## Na2GeO3 (sodium germanate) in #36
DFT-LDA results
directional harmonic mean hole mass ⟨1/mh*⟩⁻¹: 2.932 m_0

## C54 titanium disilicide in #70, +1% biaxial strain in the (001) plane
DFT (PBEsol) results
average volume per atom: 14.0 Å³ per atom
experimental value: unstrained TiSi2 (Fddd): volume 14.14 Å³/atom (diffraction)

## SnSi2C3 in P3m1
DFT-LDA results
calculated lowest direct band-gap energy E_dir: 2.474 eV

## Si2GeC in #8
DFT-LDA results
DOS within ~0.2 eV of EF: 0.104 states/eV per atom

## BaSrF2Cl2 in Imma, +1.5% uniaxial strain along [001]
PET-MAD-S 1.6 (machine-learned potential) results
strain energy Es: 0.551 meV per atom
stress along the uniaxial loading direction (positive for tension): 0.516 GPa

## GeSiC2 in #115
DFT (PBE) results
formation energy per atom: 0.06 eV atom⁻¹

## wurtzite-derived zinc silicon nitride, +1.5% uniaxial strain along [100]
DFT (PBEsol) results
calculated energy band gap: 3.32 eV

## V2NbTaO10 in #6, -1.2% biaxial strain in the (100) plane
DFT (PBEsol) results
total (electronic + ionic) dielectric constant: 27.6

## Sn3GeO8 in #47, +0.75% shear strain between [001] and [010]
revPBE+D3 results
me*: 0.22 m_0

## Nb3As in #223, +1.12% shear strain between [001] and [110]
DFT (PBEsol) results
mean nearest-neighbor separation: 2.614 Å
minimum first-shell distance around As: 2.833 Å
largest As–ligand distance in the first coordination shell: 2.849 Å

## PbZn2PAs in P4mm
PET-OMat-S (machine-learned potential) results
remark: without LO-TO splitting
maximum zone-center phonon frequency (no LO-TO splitting): 216 cm-1

## Sn2Ge5C in #156
MACE-MPA-0 (machine-learned potential) results
arithmetic mean of the Voigt and Reuss shear moduli: 24.54 GPa
polycrystalline Young's modulus (Hill): 64.02 GPa
second-order elastic constant C11: 87.32 GPa
second-order elastic constant C12: 36.56 GPa
second-order elastic constant C13: 33.55 GPa
second-order elastic constant C33: 110.5 GPa

## GeSb2SeTe3, 2D slab, -1.5% biaxial strain in its plane
DFT-LDA results
remark: doubtful
CBM depth below vacuum: 4.72 eV

## Ga4As3Sb in #25
HSE06 hybrid DFT results
calculated energy band gap: 0.97 eV
experimental value: GaAs0.75Sb0.25 (alloy, F-43m): band gap 1.08 eV (film, 300 K, photoemission)

## InCuGdO4 in #107
DFT (PBEsol) results
unit cell dimension a: 3.831 Å
lattice constant c: 11.47 Å
mass density: 7.885 g/cc
mean nearest-neighbor separation: 2.083 Å

## HfSiC2 in #156
DFT (PBEsol) results
calculated lowest direct band-gap energy E_dir: 1.135 eV